DFT results

rhombohedral LaFeO3 [R-3c], -3% uniaxial strain along [0001] by PBEsol+DMFT -> theoretical band gap Eg 2.58 eV
Na2LiVS2Se2 [P2] by HSE06 -> theoretical band gap Eg 2.71 eV
Al2AgLiTe4 [I-4] by HSE06 -> theoretical band gap Eg 2.75 eV
BiCu2CsCl6 [R-3], under 1 GPa by HSE06 -> theoretical band gap Eg 3.58 eV
Hf3ZrCN3 [Pm-3m], +1.6% biaxial strain in the (110) plane by HSE06 -> theoretical band gap Eg 0.00 eV
corundum-type In2S3, (11-20) in-plane biaxial strain of -2% by r2SCANh -> theoretical band gap Eg 1.75 eV [experiment: unstrained In2S3 (I41/amd): band gap 2.12 eV (powder, optical characterisation)]
BiTa2K3O9 [P-3m1], (0001) biaxial strain, ε∥ = +2.25%, ε⊥ = 0 by MN12-L -> theoretical band gap Eg 1.81 eV
Mg3GeC2N6 [C2/m] by revPBE0 -> theoretical band gap Eg 4.28 eV
SnHfPb2O6 [Imm2] by RS-DDH+SOC -> theoretical band gap Eg 2.95 eV
RhAsSe [Pmn21] by PBEsol+DMFT -> theoretical band gap Eg 0.00 eV
CdY2ScC [P4/mmm] by HSE06 -> theoretical band gap Eg 0.00 eV
GaIn2As3 [P3m1] by TASK -> theoretical band gap Eg 0.49 eV
SrTlBr3 [R3c] by HSE06 -> theoretical band gap Eg 4.99 eV
KAuO2 [Cmcm], +0.75% biaxial strain in the (001) plane by DSH -> theoretical band gap Eg 5.26 eV
W4Se5STe2 [P1] by TASK -> theoretical band gap Eg 1.21 eV
AlNaSe2 [C2], uniaxial strain ∥ [010]: +2.4%, transverse dimensions constant by HSE06 -> theoretical band gap Eg 3.64 eV
CaGe4O9 [C2], (010) biaxial strain, ε∥ = +1%, ε⊥ = 0 by r2SCAN+D3(BJ)-ATM -> theoretical band gap Eg 3.83 eV
SnHf3O8 [P-43m] by r²SCAN -> theoretical band gap Eg 4.71 eV
Mo2SSe2Te [R3m], +1.2% biaxial strain in the (0001) plane by r2SCAN+D3(BJ) -> theoretical band gap Eg 0.28 eV
Mg2Si [Fm-3m], +2.4% uniaxial strain along [001], other dimensions held by HSE06 -> theoretical band gap Eg 0.51 eV [experiment: unstrained Mg2Si (Fm-3m): band gap 0.78 eV (0 K)]
NbC [Pm-3m] by r²SCAN -> theoretical band gap Eg 0.00 eV [experiment: NbC (NaCl type, Fm-3m): band gap 0 eV (a metal, no gap)]
inverse perovskite InSc3N, -1.2% [110] uniaxial strain by optB88-vdW -> theoretical band gap Eg 0.00 eV
Zn2BeTe3 [P3m1], under 0.5 GPa by r²SCAN -> theoretical band gap Eg 2.33 eV
orthorhombic BaSi2, (010) in-plane biaxial strain of -0.8% by r²SCAN -> theoretical band gap Eg 1.01 eV [experiment: unstrained BaSi2 (Pnma): band gap 1.3 eV]
Bi3O4Cl [P4/mmm] by HSE06 -> theoretical band gap Eg 1.96 eV [experiment: Bi3O4Cl (C2/c): band gap 3.16 eV (powder, optical absorption edge)]
CdAgCa2 [Fm-3m], with the lattice vectors of Ca2AgIn by HSE12s -> theoretical band gap Eg 0.00 eV
NaFrSe [P4/nmm] by CAM-B3LYP -> theoretical band gap Eg 5.11 eV
AlGaScN3 [P3m1] by OFR2 -> theoretical band gap Eg 1.49 eV
W3HfB4 [Pmm2] by optB88-vdW -> theoretical band gap Eg 0.00 eV
Sr2NiP [Amm2], on the lattice of Ca2NiP by PBEsol+DMFT -> theoretical band gap Eg 0.00 eV
TiAs2S6 [R3] by r2SCANh+SOC -> theoretical band gap Eg 2.11 eV
TaWTi2Si4 [Pmm2] by HISS -> theoretical band gap Eg 0.00 eV